Simulation summary

With DFT-r2SCAN, we obtain for M-YTaO4 (C2/c) an average linear thermal expansion coefficient at room temperature of 7.9 ppm/°C, a mean CLTE, 300 K to 1000 K of 9.1 ppm/°C, a mean linear CTE at room temperature (full QHA) of 8.5 ppm/°C, a Gruneisen constant at room temperature of 1.46, a thermal pressure coefficient at room temperature of 3.7 MPa/K and a zero-point volume expansion of 0.63 % of volume. As measured, YTaO4 (C2/c) has a linear thermal expansion coefficient of 10 10⁻⁶/K (polycrystal, 298 to 1673 K, push-rod dilatometry).
Calculations on Co1 Ge1 Y1 (Pnma, orthorhombic) with DFT-r2SCAN yield an average linear thermal expansion coefficient at room temperature of 12.1 ppm/°C, a mean CLTE, 300 K to 1000 K of 12.6 ppm/°C, a mean linear CTE at room temperature (full QHA) of 12.8 ppm/°C, a Gruneisen constant at room temperature of 1.47, a thermal pressure coefficient at room temperature of 3.3 MPa/K and a zero-point volume expansion of 0.45 % of volume.
With DFT-r2SCAN, we obtain for rutile MgF2 (P42/mnm, tetragonal) an average linear thermal expansion coefficient at room temperature of 9.8 ppm/°C, a mean CLTE, 300 K to 1000 K of 12.1 ppm/°C, a mean linear CTE at room temperature (full QHA) of 10.2 ppm/°C, a Gruneisen constant at room temperature of 0.97, a thermal pressure coefficient at room temperature of 3.0 MPa/K and a zero-point volume expansion of 1.12 % of volume. As measured, it has a linear thermal expansion coefficient of 11 10⁻⁶/K (rutile) and a Grüneisen parameter of 1.22.
With r2SCAN+rVV10, we obtain for rhombohedral MoS2 an average linear thermal expansion coefficient at room temperature of 7.5 ppm/°C, a mean CLTE, 300 K to 1000 K of 8.2 ppm/°C, a mean linear CTE at room temperature (full QHA) of 7.9 ppm/°C, a Gruneisen constant at room temperature of 0.43, a thermal pressure coefficient at room temperature of 0.83 MPa/K and a zero-point volume expansion of 0.42 % of volume. As measured, MoS2 (hexagonal, P63/mmc) has a linear thermal expansion coefficient of 5.84 10⁻⁶/K (polycrystal, 300 to 810 K, pellet, 95% dense).